| Formula | Space group | Functional | Remark | Result | experiment |
|---|---|---|---|---|---|
| La2CuScTe5 | Cmc21 | r2SCAN+SOC | - | spin-orbit-induced spin splitting in the valence band 18 meV; α (VB spin splitting) 0.46 eV Å; spin splitting of the conduction band 10 meV; conduction-band spin-splitting coefficient α 0.18 eV Å | - |
| Na2HfReO6 | I4/m | r2SCAN | - | local magnetic moment on Re 0.15 Bohr magnetons | - |
| hexagonal diamond Si | #194 | r2SCAN shifted to the HSE06 gap | - | computed E_onset − E_g 1.64 eV; absorption threshold for vertical transitions at α = 10 μm⁻¹ 3.01 eV; α_dir(589 nm) 0.0098 per μm; theoretical maximum power conversion efficiency of a 0.5 μm thick solar cell from direct absorption 3.3 % | - |
| Co1 Rh1 Y2 | #123 | r2SCAN | - | volume-normalized absorption cross section of a small nanosphere in water (400–700 nm) 18 μm²/μm³; volume-normalized absorption cross section of a small nanosphere in water (700–1350 nm) 4.7 μm²/μm³ | - |
| Cl1 Cr1 O1 | #59 | r2SCAN+U+rVV10 | - | bulk elastic modulus 50 GPa | bulk modulus = 29 GPa (orthorhombic FeOCl-type layered ambient phase, single crystal, single-crystal x-ray diffraction in diamond anvil cell) |
| Co1 F6 Mg1 | #163 | r2SCAN+U | - | V_zz(Mg) -0.44 ×10²¹ V/m²; magnesium electric field gradient (EFG) asymmetry parameter 0.00; absolute value of the nuclear quadrupole coupling constant of magnesium 2.11 MHz; highest ν_NQR(Mg) 0.633 MHz; V_zz(Co) 14.1 ×10²¹ V/m²; cobalt electric field gradient (EFG) asymmetry parameter 0.00 | - |
| In1 Pu1 | #123 | r2SCAN | - | avg. Bader vol. (Pu) 24.5 Å^3; avg. Bader vol. (In) 27.4 Å^3 | - |
| LaRuAs2 | I4/mmm | r2SCAN | - | 5d orbital population per La atom (occupied states) 2.1; 4f orbital population per La atom (occupied states) 0.2; centre of gravity of the occupied La 4f states with respect to the Fermi energy -1.85 eV; 4d orbital population per Ru atom (occupied states) 7.5; centre of gravity of the occupied Ru 4d states with respect to the Fermi energy -2.54 eV; 4s orbital population per As atom (occupied states) 1.5 | - |
| C5 Y4 | #55 | r2SCAN | - | 4d orbital population per Y atom (occupied states) 1.9; centre of gravity of the occupied Y 4d states with respect to the Fermi energy -2.86 eV; 2p orbital population per C atom (occupied states) 3.2; centre of gravity of the occupied C 2p states with respect to the Fermi energy -4.00 eV | - |
| C4H4ClNOS | #14 | r2SCAN+rVV10 | - | electron density-of-states effective mass 6.9 m_e; 300 K effective density of conduction-band states N_C 4.5e+20 per cm³; energy separation between the two lowest conduction bands 0.00 eV; effective mass of holes 7.6 m_e; hole DOS mass m_dh 7.6 m_e; N_V (300 K) 5.3e+20 per cm³ | - |
| Br5 Cs2 V1 | #107 | r2SCAN+U+rVV10 shifted to the HSE06 gap | - | computed E_onset − E_g 0.27 eV; absorption threshold for vertical transitions at α = 10 μm⁻¹ 4.12 eV; α_dir(589 nm) 0.00 per μm; theoretical maximum power conversion efficiency of a 0.5 μm thick solar cell from direct absorption 4.0 % | - |
| Hg1 Ir2 O6 Pd1 | #65 | r2SCAN | - | 5d orbital population per Hg atom (occupied states) 9.9; centre of gravity of the occupied Hg 5d states with respect to the Fermi energy -5.92 eV; 4d orbital population per Pd atom (occupied states) 8.5; centre of gravity of the occupied Pd 4d states with respect to the Fermi energy -2.49 eV; 5d orbital population per Ir atom (occupied states) 6.7; centre of gravity of the occupied Ir 5d states with respect to the Fermi energy -3.38 eV | - |
| Ca3 Pt1 Sn5 | #189 | r2SCAN | metallic, and in good metals electrons carry most of the heat | K/μ 4.89; v_l 3.29 km/s; transverse wave speed c_T 1.32 km/s; mean acoustic wave velocity 1.49 km/s; Debye temperature (Θ_D) 150 K; minimum lattice thermal conductivity κ_min 0.37 W/m-K | - |
| Fe1 Rh2 V3 | #65 | r2SCAN | - | orbital-resolved DOS at E_F for V 3d (eV⁻¹ per V atom) 1.16; orbital-resolved DOS at E_F for Fe 3d (eV⁻¹ per Fe atom) 0.66; orbital-resolved DOS at E_F for Rh 4d (eV⁻¹ per Rh atom) 0.49 | - |
| B6 Co2 La1 | #71 | r2SCAN | - | avg. Bader vol. (La) 17.0 Å^3; avg. Bader vol. (Co) 9.5 Å^3; avg. Bader vol. (B) 7.9 Å^3 | - |
| LiPb2NpTe4 | P2/m | r2SCAN+rVV10 | - | magnetisation μ_0M 0.18 T | - |